Computed values

r2SCAN+rVV10 gives TlCdICl2 [Imma] a mean atomic volume of 30.4 Å³/atom.

r2SCAN predicts that V$_2$H (divanadium hydride) [C222] has a mean atomic volume of 9.7 Å³/atom.

HSE06 gives Pb$_3$Zn$_3$WSi$_2$O$_{12}$F$_2$ [P321] a mean atomic volume of 14.6 Å³/atom.

r2SCAN predicts that CsCl-type LaAg [Pm-3m] has a mean atomic volume of 27.8 Å³/atom. Measurements on it find a volume of 26.58 Å³/atom (diffraction).

r2SCAN predicts that Pd5PtBi4 [Pmm2] has a mean atomic volume of 20.4 Å³/atom.

r2SCAN+rVV10 predicts that Cs$_2$Nb$_3$Tc$_3$S$_6$ [P-6] has a mean atomic volume of 23.7 Å³/atom.

r2SCAN gives Be$_6$B$_2$O$_9$ [C2] a mean atomic volume of 6.9 Å³/atom.

PBE predicts that CoNi3Be4 [P4/mmm] has a mean atomic volume of 8.8 Å³/atom.

r2SCAN gives AcPt2Si [Cmcm] a mean atomic volume of 21.1 Å³/atom.

r2SCAN+rVV10 gives CsNa$_4$Cl$_5$ [Pmmn] a mean atomic volume of 25.1 Å³/atom.

r2SCAN+rVV10 gives Cu$_2$MnSn [Fm-3m] a mean atomic volume of 14.7 Å³/atom. In experiments on Cu2MnSn (Fm-3m), the volume is 14.72 Å³/atom (diffraction).

r2SCAN predicts that Na$_2$AuIn [Cmcm] has a mean atomic volume of 24.8 Å³/atom.